| compound | symmetry | case | method | remark | result | observed |
|---|---|---|---|---|---|---|
| SrAgNiF$_{6}$ | P$\bar{3}$1c, trigonal | - | PBE+U | - | V/N 15.6 Å³ per atom | - |
| NbMoN2 | P-6 | -0.5% uniaxial strain along [11-20] | DFT-PBEsol | - | strain averaged over the two transverse directions 0.181 % | - |
| LiC | Immm, orthorhombic | - | PBE+D3 | without LO-TO splitting | top zone-centre optical mode 1888 cm^-1 | highest zone-centre phonon = 1872 cm⁻¹ (powder, Raman at room temperature) |
| Sr$_{3}$Ti$_{2}$SnO$_{9}$ | P4/mmm, tetragonal | -2.4% uniaxial strain along [100] | rigid-ion Morse (force field) | - | V/N 12.4 Å³ per atom | - |
| Cs2HfPCl | P-6m2 | - | DFT-PBEsol | - | enthalpy of formation -0.72 eV/atom | - |
| ordered Hf$_{0.5}$Zr$_{0.25}$Ti$_{0.25}$O$_{2}$ | Cmm2, orthorhombic | -1% uniaxial strain along [100] | DFT-PBE | - | unit-cell parameter a 6.731 Å; b-axis lattice constant 6.816 Å; unit-cell parameter c 6.377 Å; ρ$_{calc}$ 7.083 g/cm³; mean nearest-neighbour (NN) spacing 2.027 Å; smallest first-neighbour distance of hafnium 2.056 Å | - |
| CaCdSb | P$\bar{6}$2m, hexagonal | - | DFT (LDA) | - | V/N 25.7 Å³ per atom | - |
| SnGe2SiO8 | Cmm2 | +1% biaxial strain in the (001) plane | DFT-PBE | - | V/N 10.1 Å³ per atom | - |
| Cd$_{2}$PI | R3m, rhombohedral | -1.5% biaxial strain in the (0001) plane | PBE+D3(BJ) | - | perpendicular strain ε$_{⊥}$ along the (0001) normal 0.887 % | - |
| PtHgIn | P3m1, trigonal | -1.2% biaxial strain in the (0001) plane | DFT-PBEsol | - | V/N 21.4 Å³ per atom | - |
| CuCrTiS$_{4}$ | Imma, orthorhombic | -0.5% biaxial strain in the (100) plane | DFT-PBEsol | - | density of states within about 0.4 eV of the Fermi energy 0.325 states/eV per atom; spin polarization near E$_{F}$ 29.93 %; max. atomic spin moment m$_{s}$ 2.648 μ_B; E(ε) − E(0) 0.553 meV atom⁻¹; mean in-plane stress σ$_{∥}$ (positive = tensile) -0.861 GPa | - |
| ZnSiO$_{3}$ | Ibam, orthorhombic | -1.5% biaxial strain in the (001) plane | DFT-PBEsol | - | longest center-to-vertex distance in the O coordination polyhedron 1.643 Å; perpendicular strain ε$_{⊥}$ along the (001) normal -0.348 % | - |
| Ni2STe | Cm | - | optB88-vdW | - | V/N 17.9 Å³ per atom | - |
| NiMgZn$_{2}$ | P4/mmm, tetragonal | on the lattice of NiHgZn2 | PET-OMat-S (machine-learned potential) | - | lowest ω$_{opt}$(Γ) (< 0 if imaginary) 108.2 cm^-1 | - |
| ordered Hf$_{0.375}$Ti$_{0.625}$Si | Pm, monoclinic | +1.5% biaxial strain in the (001) plane | DFT-PBE | - | E(ε) − E(0) 6.332 meV atom⁻¹; mean in-plane stress σ$_{∥}$ (positive = tensile) 4.353 GPa | - |
| WReSe$_{4}$ | Cm, monoclinic | +1.6% biaxial strain in the (100) plane | PBE+D3(BJ) | - | unit-cell parameter a 12.85 Å; b-axis lattice constant 3.286 Å; unit-cell parameter c 5.776 Å; ρ$_{calc}$ 9.456 g/cm³; mean nearest-neighbour (NN) spacing 2.517 Å; smallest first-neighbour distance of rhenium 2.494 Å | - |
| ordered Ga$_{0.5}$In$_{1.5}$O$_{3}$ | R3, rhombohedral | - | DFT (LDA) | doubtful: it includes the strain energy of another functional's geometry | enthalpy of formation -1.94 eV/atom | - |
| Zr$_{3}$Al | P6$_{3}$/mmc, hexagonal | - | DFT (r2SCAN) | - | theoretical bandgap energy 0.00 eV | Zr3Al (Pm-3m): band gap = 0 eV (a metal, no gap) |
| Ca$_{3}$PF$_{3}$ | Pm$\bar{3}$m, cubic | - | DFT-PBE | - | effective mass of electrons 0.67 m_e | - |
| Cr$_{5}$Te$_{8}$ | P$\bar{3}$m1, trigonal | -1% biaxial strain in the (0001) plane | PET-OMat-S (machine-learned potential) | - | E(ε) − E(0) 1.338 meV atom⁻¹; mean in-plane stress σ$_{∥}$ (positive = tensile) -0.849 GPa | - |
| PbSnSSe | R3m, rhombohedral | +0.8% biaxial strain in the (0001) plane | DFT (LDA) | - | E(ε) − E(0) 0.860 meV atom⁻¹; mean in-plane stress σ$_{∥}$ (positive = tensile) 0.666 GPa | - |
| ordered InP$_{0.2}$As$_{0.4}$Sb$_{0.4}$ | Cm, monoclinic | -2.4% biaxial strain in the (010) plane | DFT-PBEsol | - | theoretical bandgap energy 0.00 eV | - |
| ordered Ge$_{0.25}$Si$_{0.75}$ | R3m, rhombohedral | at 4 GPa | B3PW91 | - | theoretical direct gap E$_{g}$,dir 2.415 eV | - |
| ordered Bi$_{2}$Se$_{1.5}$Te$_{1.5}$ | - | 2D slab | PBE+D4 | - | CBM depth below vacuum 4.80 eV | - |